DFT results

Formula & Symmetry & Theory & Enthalpy of formation [eV atom⁻¹] & experiment \\
\hline
CuGaSi$_{2}$ & Cmmm & r2SCAN & 0.0 & - \\
InB & P$\bar{1}$ & r2SCAN & 0.0 & - \\
MnAg2CO2F5 & P-1, #2 & r²SCANh & -1.9 & - \\
Mg7Al22O40 & Cm & r2SCAN & -3.2 & - \\
LaYAl$_{2}$O$_{6}$ & R32 & r2SCAN & -3.6 & - \\
LaHfSbO$_{5}$ & P2/m & r²SCAN+rVV10 & -3.1 & - \\
zinc oxide (ZnO) & P6$_{3}$/mmc & r2SCAN & -1.4 & ZnO (hexagonal, P63mc): formation enthalpy = -350.5 kJ/mol (298 K) \\
Mn$_{2}$TeCl$_{2}$ & P6$_{3}$/mmc & r²SCAN+rVV10 & -1.2 & - \\
Ag$_{2}$Zn$_{2}$O$_{5}$ & P2$_{1}$/c & r2SCAN & -0.7 & - \\
beta-calcium chromite & - & r²SCAN+U & -2.7 & formation enthalpy = -1830 kJ/mol (298 K, thermochemical tables) \\
Bi2NiS4 & C2/m & r²SCAN+rVV10 & -0.4 & - \\
CaRuInGe2 & C2/m & r2SCAN & -0.5 & - \\